Crystal & Symmetry & Case & Method & Remark & Result & experiment \\
\hline
Hf2Ni2GeSi3 & Pm, monoclinic & under uniaxial strain of +2% in the [100] direction & DFT (LDA) & - & density of states within about 0.2 eV of the Fermi energy 0.543 states/eV per atom & - \\
SbTaP2I2 & P-6m2, hexagonal & pressure: 2 GPa & PBE+D3(BJ) & - & lattice parameter a 3.780 Å; c 12.24 Å; density 6.777 g/cm^3; mean nearest-neighbour distance 2.764 Å; shortest bond length from Ta to its first coordination sphere 2.473 Å; maximum distance from Ta to its first-shell neighbors 2.473 Å & - \\
Mo4FeCoB4 & P4/m, tetragonal & (110) in-plane biaxial strain of -1% & DFT (PBE) & - & cell volume per atom 10.3 Å^3/atom & - \\
PbSi5Ge4C2 & Cm, monoclinic & - & PBEsol+D3(BJ) & - & density of states within about 0.4 eV of the Fermi energy 0.122 states/eV per atom & - \\
ScGaAl2N4 & Cm, monoclinic & - & DFT (PBE) & - & electron effective mass 0.28 m0 & - \\
Cs2LiAsBr6 & P4/mmm, tetragonal & - & DFT (PBEsol) & - & density of states within about 0.2 eV of the Fermi energy 0.216 states/eV per atom & - \\
HfTiVN3 & P-3m1 & - & PET-OMAD-S (machine-learned potential) & - & ΔHf -1.65 eV/atom & - \\
YSc3Al2N6 & P-3m1, trigonal & - & DFT (PBE) & - & configurational energy relative to the ordered P3m1 structure containing 17% unlike pairs 2.815 meV per atom & - \\
BiIn3PAs3 & Amm2, orthorhombic & - & DFT (PBE) & - & density of states within about 0.2 eV of the Fermi energy 0.223 states/eV per atom & - \\
WCrSb2 & P-6m2, hexagonal & at the lattice parameters of WMoSb2 & DFT (PBEsol) & - & magnetic moment 0.71 μB/atom & - \\
In2SeS & - & 2D form, +2.4% in-plane biaxial strain & DFT (LDA) & doubtful & ionisation energy 6.33 eV & - \\
bct Sn & I4/mmm, tetragonal & - & DFT (PBEsol) & - & lattice parameter a 3.877 Å; c 3.483 Å; density 7.530 g/cm^3; mean nearest-neighbour distance 3.248 Å & a = 3.182, c = 5.831 Å (diffraction); Sn (white tin (β, body-centred tetragonal), I41/amd): density 7.3 g/cm³ \\